Calculated properties

## Ga3Al2AsSb4 (#44)
DFT-PBEsol results
a: 4.282 Å
b: 4.284 Å
lattice parameter c: 30.16 Å

## Ga4SbAs3 (P3m1), neutral Sb vacancy, 32-atom cell
DFT-PBEsol results
mean outward NN displacement Δr around the defect: -0.161 Å
maximum host-atom displacement: 0.543 Å

## CdI2-type GeI2 (P-3m1), sheet, 4 layers
PBE0@PBE results
calculated E_gap: 3.32 eV
expt.: bulk GeI2 (P-3m1): band gap = 2.59 eV (optical measurement)

## CdCl2 (R-3m)
PBE0@PBE results
calculated E_gap: 5.52 eV
expt.: band gap = 6.4 eV (single crystal, near-normal-incidence reflectance)

## Ag, (0001) film, about 12 Å thick
DFT-PBE results
a: 2.917 Å
average nearest-neighbor distance: 2.917 Å
z_max − z_min of the atomic positions: 9.648 Å

## TaMoSe4 (C2/m)
PBE+D3(BJ) results
calculated E_gap: 0.00 eV

## (110)-oriented zinc-blende GaSb surface (#216), 13.0 Å thick
PBEsol+D3(BJ) results
conduction band minimum below the vacuum level: 3.93 eV
expt.: electron affinity = 4.06 eV (single crystal, (110) face, photoelectric threshold minus gap)

## SnSi5C6 (#146)
PBEsol0 results
calculated widest band gap in the vicinity of the Fermi level: 3.936 eV
calculated gap between the highest occupied and lowest unoccupied levels: 3.936 eV

## BiSbSe3 (R3m), sheet, 3 layers
rev-vdW-DF2 results
remark: doubtful
conduction band minimum below the vacuum level: 5.27 eV

## (11-20)-oriented GeSi2C2Sn surface (#156), 7.1 Å thick
DFT-PBEsol results
conduction band minimum below the vacuum level: 4.27 eV

## SiC2 (P-3m1), (11-20) surface, 7.3 Å film
DFT-PBEsol results
surface energy γ: 1.94 J m-2

## Ti4CN3 (#164), neutral point defect V_N (site 2 of 2), 32-site supercell
DFT-PBEsol results
mean outward NN displacement Δr around the defect: 0.067 Å
maximum host-atom displacement: 0.084 Å

## GaAlPSb (#160), point defect Sn_Ga, sublattice concentration 1/7
DFT-PBEsol results
mean density of states in a window of roughly ±0.4 eV centred on E_F: 0.153 states/eV per atom

## Al5P2As3 (#119)
SCAN results
remark: doubtful
electron effective mass m*: 0.37 m_0

## (11-20)-oriented WC-type WN surface, 5.7 Å thick
WC results
remark: doubtful
mean density of states in a window of roughly ±0.2 eV centred on E_F: 0.353 states/eV per atom

## KO4Cl, (001) film, about 7 Å thick
RPBE results
conduction band minimum below the vacuum level: 1.86 eV

## NbSiC2 (R3m), (11-20) surface, 6.4 Å film
optB88-vdW results
ionization potential: 4.44 eV

## InGaAlP3 (#8)
DFT-PBE results
longitudinal sound velocity v_l (polycrystalline): 5.862 km/s
v_t (polycrystal): 3.354 km/s
θ_D^el: 392.7 K

## (11-20)-oriented CdHg2Se3 surface (#156), 8.7 Å thick
DFT-PBE results
conduction band minimum below the vacuum level: 4.57 eV

## (110)-oriented TiWNi2 surface (#123), 5.6 Å thick
DFT-PBEsol results
mean density of states in a window of roughly ±0.2 eV centred on E_F: 1.171 states/eV per atom
spin polarization near the Fermi level: 0.88 %
maximum local spin moment: 0.423 μB

## (110)-oriented Ta2W2TiC5 surface (#139), 4.4 Å thick
DFT (r2SCAN) results
mean density of states in a window of roughly ±0.2 eV centred on E_F: 0.413 states/eV per atom

## Sc4C3N (Pm-3m), neutral C interstitial, 32-atom cell
DFT-PBEsol results
mean density of states in a window of roughly ±0.4 eV centred on E_F: 0.498 states/eV per atom

## RbSn4P3O12 (#219)
LAK results
V/N: 18.2 Å³/atom

## (11-20)-oriented Si2CGe surface (#156), 7.1 Å thick
optB86b-vdW results
ionization potential: 4.87 eV